Simulation summary

monteponite (CdO) by HSE06+D3(BJ) -> calculated Eg 0.98 eV [observed: band gap 0.8 eV]
Sc2InAlN4 (space group P3m1, trigonal) by HSE06 -> calculated Eg 2.89 eV